compound & symmetry & system & theory & result & lab value \\
\hline
monoclinic NaAgF2 & P2_1/m, monoclinic & +2% axial strain in the [100] direction & HSE06 hybrid DFT & calculated E_g^dir 3.194 eV & - \\
monoclinic InSbS4 & P2/m, monoclinic & -1% axial strain in the [010] direction & HSE06+D3 & calculated E_g^dir 1.627 eV; energy relative to the unstrained structure 0.907 meV/atom; uniaxial stress σ (positive in tension) -1.184 GPa & - \\
triclinic BaAl2SiSe6 & P1, triclinic & +2.4% biaxial strain parallel to (010) & r²SCANh & calculated E_g^dir 3.619 eV & - \\
trigonal Al3AsSb2 & P3m1, trigonal & -0.8% biaxial strain parallel to (0001) & HSE06 hybrid DFT & calculated E_g^dir 1.150 eV & - \\
Bi2O2Se & Immm & - & TPSSh & calculated E_g^dir 1.808 eV & - \\
rhombohedral ordered PbSe0.5Te0.5 & R-3m, rhombohedral & - & optB88-vdW & calculated E_g^dir 0.697 eV & PbSe0.5Te0.5 (alloy, Fm-3m): band gap 0.3 eV (300 K, optical gap) \\
columbite-type SnO2 & - & under +5.4% shear between [010] and [100] & DSH & calculated E_g^dir 4.297 eV & SnO2 (Pbcn): band gap 3.74 eV (film, optical transmission) \\
rhombohedral ordered K2S0.5Te0.5 & R-3m, rhombohedral & constrained to the Rb4STe lattice & HSE06 hybrid DFT & calculated E_g^dir 2.471 eV & - \\
hexagonal NaIrTe2 & P6_3/mmc, hexagonal & - & DFT (PBEsol) & calculated E_g^dir 0.585 eV & - \\
wurtzite BeS & - & +0.75% biaxial strain parallel to (11-20) & HSE06 hybrid DFT & calculated E_g^dir 6.226 eV & - \\
tetragonal SiS2 & - & +2.25% axial strain in the [110] direction & TASK & calculated E_g^dir 4.528 eV & - \\
Mg3ZnO4 & P3m1 & +2% uniaxial strain along [0001], other dimensions held & HSE06 hybrid DFT & calculated E_g^dir 3.637 eV & - \\